Computed values

Calculations on wolframite-type ScNbO4 [P2/c] with SevenNet-l3i5 (machine-learned potential) yield a volume of 12.1 Å³/atom.
Calculations on W_In in thortveitite-type In₂Ge₂O₇ [C2/m, #12] (1 in 6) with DFT (r2SCAN) yield a calculated largest E_g near the Fermi energy of 2.794 eV and a calculated electronic gap between occupied and empty levels of 0.000 eV. In experiments on undoped In2Ge2O7 (C2/m), the band gap is 4.43 eV.
With DFT (PBEsol), we obtain for Sn3Si11C2 [P3m1] an enthalpy of formation of 0.35 eV per atom.
Calculations on Co₂AgCu [R3̄m, #166] with DFT (PBEsol) yield a calculated energy gap of 0.00 eV.
With TASK, we obtain for the (11-20) surface of InGaO2 [R-3m] (9.0 Å film) (remark: doubtful) a calculated E_g^dir of 0.884 eV.
Calculations on the SnGe₄Si (100) surface [I4̄m2, #119] (8.2 Å film, hydrogen-capped) with WC yield an ionisation energy of 4.20 eV.
Calculations on the (001) surface of Tl2ReCl2Br4 [C2/m] (5.9 Å film) with DFT (r2SCAN) (remark: not the ground state) yield a maximum site-projected spin moment of 2.041 Bohr magnetons.
Calculations on the MgCoZn₁₂ (100) surface [C2/m, #12] (10.4 Å film) with HISS yield a calculated energy gap of 0.00 eV.
Calculations on ordered In₀.₇₅Ga₀.₂₅P [I4̄2m, #121] with HLE17 yield a calculated largest E_g near the Fermi energy of 1.143 eV and a calculated electronic gap between occupied and empty levels of 1.143 eV. When In0.75Ga0.25P (P63mc) is measured, the band gap is 1.6 eV (nanostructure, 10 K, photoluminescence assigned to band-to-band emission).
Calculations on Ti₂Ru₃Ni₂Al₃ [P4mm, #99] with HISS yield a mean density of states in a window of roughly ±0.2 eV centred on E_F of 0.171 states/eV per atom.
Calculations on the double perovskite Sc₂MnNiO₆ (010) surface (10.7 Å film) with hybrid DFT (HSE06) (remark: not the ground state) yield an E_vac − E_CBM of 4.17 eV.
With hybrid DFT (HSE06), we obtain for Zn2Al3InSi2N8 [C2] a calculated energy gap of 4.07 eV.
Calculations on Co₂Cu₄Al [Cm, #8] with DFT (PBEsol) yield a calculated energy gap of 0.00 eV.
Calculations on Sn substituting for Ni (site 1 of 2) in MgNi2IrO6 [R3] (1 in 8) with r2SCAN+rVV10 (remark: doubtful: it includes the strain energy of another functional's geometry) yield a ΔE_sub of -1.79 eV.
With r2SCAN+SOC, we obtain for YAlSi [P6̄2m, #189] a calculated energy gap of 0.00 eV.
Calculations on SrMg₄AgZn₂ [R3̄m, #166] with DFT (r2SCAN) yield a lattice constant a of 4.660 angstrom and a unit-cell parameter c of 29.30 angstrom.
Calculations on the (11-20) surface of Ir3Si2 [P-3m1] (7.9 Å film) with DFT-LDA (remark: doubtful: it includes the strain energy of another functional's geometry) yield a surface energy per unit area of 2.77 J/m2.
Calculations on V_Ti (q = 0) in MgTi₂C [P6₃/mmc, #194] (32-atom cell, from the pure elements) with LAK (remark: doubtful: it includes the strain energy of another functional's geometry) yield an energy of formation of 4.24 eV.
With vdW-DF-cx, we obtain for VWBC [Pm, #6] (remark: doubtful: it includes the strain energy of another functional's geometry) a ΔE_mix vs. Amm2 VWB₂ and Amm2 VWC₂ of 239.0 meV atom⁻¹.
With DFT-LDA, we obtain for the Li₂CaBr₄ (110) surface [C2/m, #12] (8.1 Å film) an ionisation energy of 7.17 eV.
With DFT-LDA, we obtain for Zr_Fe in FeSi₂ [P4/mmm, #123] (1 in 8) a mean density of states in a window of roughly ±0.4 eV centred on E_F of 0.565 states/eV per atom, a spin polarisation near the Fermi level of 4.04 %, a total magnetization of the cell of 1.669 Bohr magnetons and a maximum site-projected spin moment of 0.244 Bohr magnetons.
With hybrid DFT (HSE06), we obtain for VMoPd [P4/nmm, #129] a calculated energy gap of 0.00 eV.
With DFT (r2SCAN), we obtain for Cᵢ (q = 0) in ZrTaC₂ [C2/m, #12] (32-atom cell) a mean density of states in a window of roughly ±0.4 eV centred on E_F of 0.237 states/eV per atom.
With DFT (r2SCAN), we obtain for MgPtIn [F4̄3m, #216] a lattice constant a of 6.320 angstrom, a mass density of 8.795 g/cc, a nearest-neighbor distance averaged over all atoms of 2.736 angstrom and a mean In–neighbor distance (4 nearest neighbors) of 2.736 angstrom.
Calculations on the MnPd₄ (001) surface [I4/m, #87] (7.8 Å film) with DFT (r2SCAN) (remark: not the ground state) yield a work function of 4.74 eV.
Calculations on H₂P₂ZrO₆ [P3̄, #147] with HSE06+D3 (remark: doubtful) yield a hole eff. mass (directional harmonic avg.) of 1.893 m_0.
Calculations on a sheet of In2Ga4Te3S3 [Cm] (1 layer) with r2SCAN+D3(BJ)-ATM yield an effective mass of electrons of 0.29 m_0.
Calculations on Ba_Ca in Ca₂CoC [I4̄2d, #122] (1 in 12) with mTASK yield a mean density of states in a window of roughly ±0.4 eV centred on E_F of 0.516 states/eV per atom.
Calculations on a free-standing 2D crystal of Mo₂S₂SeTe [Cm, #8] (1 layer) with HSE06+D3 yield a cleavage energy of 0.35 J/m2.
With hybrid DFT (HSE06), we obtain for Ni substituting for Au in BaAuCu [P-6m2] (1 in 8) (remark: doubtful: it includes the strain energy of another functional's geometry) a ΔE_sub of 1.58 eV.
Calculations on Zr4AgZn [P4/mmm] with DFT (PBEsol) yield a mean density of states in a window of roughly ±0.4 eV centred on E_F of 0.788 states/eV per atom.
Calculations on Sr4SeTe3 [Cmmm] with hybrid DFT (HSE06) (remark: doubtful) yield an effective mass of electrons of 0.35 m_0.